When monoclinic In₂BrI (space group Cm, monoclinic) (-2% biaxial strain parallel to (001)) is calculated with HSE06@PBE, the calculated band gap is 1.0 eV. When tetragonal Sc₂BAlN₄ (space group P4/mmm, tetragonal) is calculated with PET-OMAD-S (machine-learned potential), the shear modulus (Hill average) is 150.5 GPa, the Young's modulus (Hill average) is 358.4 GPa, the elastic constant C11 is 415.1 GPa, the elastic constant C12 is 16.94 GPa, the elastic constant C13 is 127.9 GPa and the elastic constant C33 is 370.0 GPa. When hexagonal FeNbS₄ (space group P6̄m2, hexagonal) is calculated with PBE+D3(BJ), the energy of formation is -0.8 eV/atom. When rhombohedral NiBr₂ (space group R3̄m, rhombohedral) (+1.6% biaxial strain parallel to (0001)) is calculated with PBE+D3(BJ), the lowest optical phonon at the zone centre (negative if imaginary) is 102.2 cm⁻¹. We ran r²SCAN+D3(BJ) on ReO3-type AlF₃ (remark: doubtful) and found that its hole mass (harmonic mean over directions) is 2.266 m_e. We ran PET-OMAD-S (machine-learned potential) on tetragonal RuCu₂Al₆ (space group I4/mmm, tetragonal) (-1.5% biaxial strain parallel to (001)) and found that its volume is 16 Å³/atom. When monoclinic CdHgZn₃Te₅ (space group Cm, monoclinic) is calculated with PBE+D4, the energy of formation is -0.4 eV/atom. We ran r2SCAN on CoNi3Si4 (space group R3) and found that its volume is 11 Å³/atom. When monoclinic Zr₆CN₅ (space group P2/m, monoclinic) is calculated with PET-OMat-S (machine-learned potential), the shear modulus (Hill average) is 138.0 GPa, the Young's modulus (Hill average) is 345.8 GPa, the Poisson's ratio (Hill average) is 0.252, the longitudinal speed of sound in a polycrystal is 7.671 km/s, the transverse speed of sound in a polycrystal is 4.415 km/s and the elastic Debye temperature is 632.4 K. We ran MACE-MPA-0 (machine-learned potential) on wurtzite SiGe (space group P6₃mc, hexagonal) and found that its shear modulus (Hill average) is 46.44 GPa, its Young's modulus (Hill average) is 116.0 GPa and its energy relative to the Pmm2 structure is 8.02 meV/atom. When Ga3Al2AsSb4 (space group Cm) (-2% biaxial strain in the (001) plane) is calculated with MACE-MPA-0+D3(BJ) (machine-learned potential), the energy relative to the unstrained cell is 6.099 meV/atom and the mean in-plane stress, positive in tension is -1.803 GPa. We ran PBE+D3(BJ) on trigonal ZrSn₄S₁₀ (space group P3̄m1, trigonal) and found that its lattice constant a is 3.660 Å, its lattice constant c is 28.90 Å, its density is 4.390 g/cm³ and its mean distance to the nearest neighbour is 2.577 Å. When orthorhombic SnGeSi₂O₈ (space group Cmmm, orthorhombic) (-0.8% biaxial strain parallel to (001)) is calculated with RPBE+D3, the hole mass (harmonic mean over directions) is 1.376 m_e. We ran r2SCAN on pyrite-type SnO₂ and found that its volume is 11 Å³/atom. When SnO2 (P42/mnm) is measured, the volume is 11.97 Å³/atom (diffraction). When tetragonal Ba₂HfZrO₆ (space group P4/mmm, tetragonal) is calculated with PBEsol, the bulk modulus is 169 GPa. We ran PBEsol on orthorhombic WRuO₄ (space group Cmmm, orthorhombic) (+1% biaxial strain parallel to (010)) and found that its density of states within about 0.2 eV of the Fermi level is 0.470 states/eV per atom, its energy relative to the unstrained cell is 4.212 meV/atom and its mean in-plane stress, positive in tension is 6.445 GPa. We ran PET-MAD-S 1.6 (machine-learned potential) on W3Ag2 (space group Fmmm) (+2.4% biaxial strain in the (100) plane, other dimensions held) and found that its energy relative to the unstrained cell is 20.75 meV/atom and its mean in-plane stress, positive in tension is 7.860 GPa. When monoclinic HfSi₂O₆ (space group C2, monoclinic) is calculated with SCAN, the calculated smallest direct gap is 5.772 eV. When hexagonal HfSiO₄ (space group P6̄m2, hexagonal) (-2% biaxial strain parallel to (101̄0)) is calculated with SevenNet-0 (machine-learned potential), the energy relative to the unstrained cell is 6.399 meV/atom and the mean in-plane stress, positive in tension is -2.151 GPa. When wurtzite InSb (space group P63mc) is calculated with r2SCAN, the volume is 35 Å³/atom. As measured, InSb (F-43m) has a volume of 34.12 Å³/atom (diffraction). When monoclinic Sn₃Si₅ (space group Pm, monoclinic) is calculated with PBE, the energy of formation is 0.2 eV/atom. We ran PBEsol on tetragonal Mg₂CdZnS₄ (space group P4mm, tetragonal) (at p = 1.5 GPa) and found that its change in volume is -1.702 %. When orthorhombic Ta₃VO₁₀ (space group Amm2, orthorhombic) (+1.6% (001) biaxial strain, out-of-plane dimension fixed) is calculated with PET-OMAD-S (machine-learned potential), the energy relative to the unstrained cell is 5.228 meV/atom and the mean in-plane stress, positive in tension is 3.132 GPa. We ran PBEsol on tetragonal Ba₂PbSnO₆ (space group P4/mmm, tetragonal) (ε_[110] = -1%, uniaxial) and found that its energy relative to the unstrained cell is 1.184 meV/atom and its uniaxial stress, positive in tension is -2.349 GPa. We ran PBE on orthorhombic TiNbCu₂ (space group Pmm2, orthorhombic) (at p = 8 GPa) and found that its volume is 14 Å³/atom. When cubic PbTe (space group Fm3̄m, cubic) is calculated with PET-MAD-S 1.6 (machine-learned potential), the shear modulus (Hill average) is 20.01 GPa, the Young's modulus (Hill average) is 51.14 GPa, the Poisson's ratio (Hill average) is 0.278, the longitudinal speed of sound in a polycrystal is 2.868 km/s, the transverse speed of sound in a polycrystal is 1.591 km/s and the elastic Debye temperature is 161.1 K. Measurements on it find a shear modulus of 21.1 GPa (rock salt, ultrasonic sound velocity), a Young's modulus of 56 GPa (cubic, polycrystal, 293 K, isotropic average from single-crystal data), a Poisson's ratio of 0.26, a longitudinal speed of sound of 2900 m/s (NaCl type), a transverse speed of sound of 1600 m/s (NaCl type) and a Debye temperature of 130 K (calorimetric). We ran PET-OMat-S (machine-learned potential) on monoclinic TaNbMo₂As₄ (space group Pm, monoclinic) and found that its volume is 17 Å³/atom. We ran PBE+D3(BJ) on Cs2Se (space group Pnma) and found that its energy of formation is -1.3 eV/atom. When Li4Ag2ZnSi (space group R3m) is calculated with PBEsol, the volume is 14 Å³/atom. We ran SevenNet-l3i5 (machine-learned potential) on monoclinic Hf₂PtNiSi₄ (space group Pm, monoclinic) and found that its shear modulus (Hill average) is 35.17 GPa, its Young's modulus (Hill average) is 94.51 GPa, its Poisson's ratio (Hill average) is 0.344, its longitudinal speed of sound in a polycrystal is 4.004 km/s, its transverse speed of sound in a polycrystal is 1.954 km/s and its elastic Debye temperature is 257.8 K. When monoclinic MnSiCO (space group Cm, monoclinic) (-1.5% biaxial strain parallel to (001)) is calculated with PBE, the volume is 11 Å³/atom. We ran HSEsol on an isolated sheet of InSbSeTe₂ (both in-plane lattice constants changed by +0.5%) (remark: doubtful) and found that its ionization energy is 5.9 eV.